First-principles data

yttrium tantalate (YTaO4) (I41/amd, No. 141); DFT-PBEsol; highest zone-centre vibration of the computed cell: 919.5 cm⁻¹; hole mass (harmonic mean over directions): 5.427 m_e; shear modulus (Hill average): 42.77 GPa; Young's modulus (Hill average): 116.3 GPa; elastic constant C11: 242.5 GPa; elastic constant C12: 73.58 GPa; vs measured: YTaO4 (P2/c): Young's modulus 182 GPa (film, nanoindentation)
ZnC4H4Se2S2 (C2, No. 5); DFT-r2SCAN; highest zone-centre vibration of the computed cell: 3073 cm⁻¹; energy of mixing from ZnC4H4S4 and ZnC4H4Se4 in the C2 structure: 2.567 meV/atom
CsAg2Cl2I (P21/m, No. 11); DFT-PBEsol; highest zone-centre vibration of the computed cell: 219.0 cm⁻¹
HgPb2I3Cl (Cm, No. 8); DFT-HSE06 (remark: doubtful: it relaxed to a cell whose proportions differ from the given one's by over 8%); highest zone-centre vibration of the computed cell: 146.1 cm⁻¹; energy of mixing from HgPb2Cl4 and HgPb2I4 in the C2/m structure: 5.003 meV/atom
Ga2BiSb (P-4m2); DFT-HSE06; highest zone-centre vibration of the computed cell: 210.6 cm⁻¹; energy of mixing from GaSb and GaBi in the F-43m structure: 7.116 meV/atom
PbSn3Se3S (Amm2, No. 38); PET-OMat-S (machine-learned potential); highest zone-centre vibration of the computed cell: 174.0 cm⁻¹
antimony trisulfide (Sb2S3) (P-1, No. 2); r2SCAN+D3(BJ); highest zone-centre vibration of the computed cell: 352.4 cm⁻¹
AgBS2 (I-42d, No. 122); DFT-HSE06; highest zone-centre vibration of the computed cell: 673.2 cm⁻¹